{"formula": "VNb", "sg": "Pm-3m", "xc": "PBE", "elastic constant C44 [GPa]": 12.84, "Poisson's ratio (Hill average)": 0.433, "longitudinal speed of sound in a polycrystal [km/s]": 5.276, "transverse speed of sound in a polycrystal [km/s]": 1.814, "elastic Debye temperature [K]": 243.8, "experiment": "Nb0.5V0.5 (alloy, Im-3m): Debye temperature 305 K (calorimetric); VNb (alloy, Im-3m): Poisson's ratio 0.381 (Hill average of constants from in-situ neutron diffraction)"}
{"formula": "Hg4SeTe3", "sg": "P-4m2", "xc": "Stillinger-Weber (force field)", "elastic constant C44 [GPa]": 18.53, "Poisson's ratio (Hill average)": 0.346, "longitudinal speed of sound in a polycrystal [km/s]": 2.819, "transverse speed of sound in a polycrystal [km/s]": 1.367, "elastic Debye temperature [K]": 143.7}
{"formula": "YSc3As4", "sg": "R-3m", "xc": "PET-OMAD-S (machine-learned potential)", "elastic constant C44 [GPa]": 68.18, "Poisson's ratio (Hill average)": 0.243, "longitudinal speed of sound in a polycrystal [km/s]": 5.388, "transverse speed of sound in a polycrystal [km/s]": 3.141, "elastic Debye temperature [K]": 377.2}
{"formula": "fcc Pd", "xc": "r2SCAN", "elastic constant C44 [GPa]": 61.21, "experiment": "C44 71.73 GPa (single crystal, 300 K)"}
{"formula": "GaInS2", "sg": "P-6m2", "xc": "PET-OMat-S+D3(BJ) (machine-learned potential)", "elastic constant C44 [GPa]": 9.37, "Poisson's ratio (Hill average)": 0.264}
{"formula": "Ga5N4As", "sg": "I-4m2", "xc": "GFN1-xTB (tight binding)", "elastic constant C44 [GPa]": 45.71, "Poisson's ratio (Hill average)": 0.297, "Vickers hardness (empirical estimate) [GPa]": 6.023, "longitudinal speed of sound in a polycrystal [km/s]": 5.078, "transverse speed of sound in a polycrystal [km/s]": 2.731, "elastic Debye temperature [K]": 369.0}
{"formula": "SnSi5", "sg": "P3m1", "case": "on the lattice of GeSi5", "xc": "GFN1-xTB (tight binding)", "elastic constant C44 [GPa]": 25.14, "Poisson's ratio (Hill average)": 0.356, "longitudinal speed of sound in a polycrystal [km/s]": 6.667, "transverse speed of sound in a polycrystal [km/s]": 3.149, "elastic Debye temperature [K]": 374.6}
{"formula": "SnGeS2", "sg": "R-3m", "xc": "SevenNet-l3i5 (machine-learned potential)", "elastic constant C44 [GPa]": 43.86}
{"formula": "NbCu", "sg": "P4/mmm", "xc": "PET-OMAD-S (machine-learned potential)", "elastic constant C44 [GPa]": 95.66, "Poisson's ratio (Hill average)": 0.353, "longitudinal speed of sound in a polycrystal [km/s]": 5.133, "transverse speed of sound in a polycrystal [km/s]": 2.445, "elastic Debye temperature [K]": 335.7}
{"formula": "β′-AgZn", "sg": "Pm-3m", "xc": "PBEsol", "elastic constant C44 [GPa]": 67.23, "Poisson's ratio (Hill average)": 0.387, "experiment": "C44 54.8 GPa (ultrasonic pulse-echo data of Matsuo 1980)"}
{"formula": "Cd2STe", "sg": "R3m", "xc": "LDA", "elastic constant C44 [GPa]": 13.02, "Poisson's ratio (Hill average)": 0.362, "longitudinal speed of sound in a polycrystal [km/s]": 3.634, "transverse speed of sound in a polycrystal [km/s]": 1.692, "elastic Debye temperature [K]": 185.1}
{"formula": "HgBe3S2Te2", "sg": "R3m", "xc": "MACE-MPA-0 (machine-learned potential)", "elastic constant C44 [GPa]": 24.58}
{"formula": "Pb3Ge5", "sg": "P3m1", "xc": "PET-MAD-S 1.6 (machine-learned potential)", "elastic constant C44 [GPa]": 1.16}
{"formula": "Sn2CGe", "sg": "R3m", "xc": "SevenNet-0 (machine-learned potential)", "remark": "doubtful: it relaxed to a cell whose proportions differ from the given one's by over 8%", "elastic constant C44 [GPa]": 16.89, "Poisson's ratio (Hill average)": 0.383, "Vickers hardness (empirical estimate) [GPa]": 2.606, "longitudinal speed of sound in a polycrystal [km/s]": 3.832, "transverse speed of sound in a polycrystal [km/s]": 1.668, "elastic Debye temperature [K]": 201.5}
{"formula": "Ni8CoFe2Cr", "sg": "P4/mmm", "xc": "MACE-MPA-0 (machine-learned potential)", "elastic constant C44 [GPa]": 133.8}
{"formula": "trigonal Te", "sg": "P3121", "xc": "CHGNet 0.3.0 (machine-learned potential)", "remark": "doubtful: it relaxed to a cell whose proportions differ from the given one's by over 8%", "elastic constant C44 [GPa]": 3.34, "Poisson's ratio (Hill average)": 0.417, "longitudinal speed of sound in a polycrystal [km/s]": 2.078, "transverse speed of sound in a polycrystal [km/s]": 0.783, "elastic Debye temperature [K]": 78.48, "experiment": "C44 30.94 GPa (trigonal, single crystal, 298 K), Poisson's ratio 0.33 (hexagonal), longitudinal speed of sound 2610 m/s, transverse speed of sound 1.41 km/s (polycrystal, 98% dense, ultrasonic pulse-echo), Debye temperature 153 K (low temperature limit)"}
{"formula": "Zr2Hf3Se10", "sg": "P-3m1", "xc": "PBE+D3(BJ)", "elastic constant C44 [GPa]": 14.54, "Poisson's ratio (Hill average)": 0.204}
{"formula": "SrPd2AsGe", "sg": "I4mm", "xc": "PET-MAD-S 1.6 (machine-learned potential)", "elastic constant C44 [GPa]": 40.20, "Poisson's ratio (Hill average)": 0.319, "longitudinal speed of sound in a polycrystal [km/s]": 4.080, "transverse speed of sound in a polycrystal [km/s]": 2.103, "elastic Debye temperature [K]": 259.0}
{"formula": "Sr6CN2Te", "sg": "P4/mmm", "xc": "SevenNet-0 (machine-learned potential)", "elastic constant C44 [GPa]": 14.89}
{"formula": "bcc K", "xc": "optB88-vdW", "elastic constant C44 [GPa]": 3.62, "Poisson's ratio (Hill average)": 0.332, "longitudinal speed of sound in a polycrystal [km/s]": 3.126, "transverse speed of sound in a polycrystal [km/s]": 1.567, "elastic Debye temperature [K]": 132.3, "experiment": "C44 1.88 GPa (single crystal), Poisson's ratio 0.35 (bcc), longitudinal speed of sound 2600 m/s (bcc, 293 K), transverse speed of sound 1230 m/s, or 1.23 km/s (bcc), Debye temperature 100 K (approximate value)"}
{"formula": "InGa3Sb4", "sg": "R3m", "xc": "MACE-MPA-0 (machine-learned potential)", "elastic constant C44 [GPa]": 19.78}
{"formula": "NbN", "sg": "Fm-3m", "case": "on the lattice of HfN", "xc": "PBE", "elastic constant C44 [GPa]": 67.77, "Poisson's ratio (Hill average)": 0.305, "longitudinal speed of sound in a polycrystal [km/s]": 6.725, "transverse speed of sound in a polycrystal [km/s]": 3.562, "elastic Debye temperature [K]": 522.8, "experiment": "unstrained NbN (Fm-3m): C44 117 GPa (295 K, neutron scattering), Poisson's ratio 0.26 (sound velocity), Debye temperature 363 K (calorimetric, heat capacity); unstrained NbN (hexagonal epsilon-NbN, P63/mmc): longitudinal speed of sound 8.77 km/s (ceramic, 300 K, ultrasonic interferometry), transverse speed of sound 4.91 km/s (ceramic, 300 K, ultrasonic interferometry)"}
{"formula": "Hg6SSe5", "sg": "P3m1", "xc": "r2SCAN", "remark": "doubtful", "elastic constant C44 [GPa]": 11.10, "Poisson's ratio (Hill average)": 0.382, "longitudinal speed of sound in a polycrystal [km/s]": 2.958, "transverse speed of sound in a polycrystal [km/s]": 1.291, "elastic Debye temperature [K]": 141.3}
{"formula": "ZnMg2Li", "sg": "Fm-3m", "case": "constrained to the LiMg2Hg lattice", "xc": "vdW-DF-C09", "elastic constant C44 [GPa]": 49.81, "Poisson's ratio (Hill average)": 0.159, "longitudinal speed of sound in a polycrystal [km/s]": 5.417, "transverse speed of sound in a polycrystal [km/s]": 3.450, "elastic Debye temperature [K]": 427.8}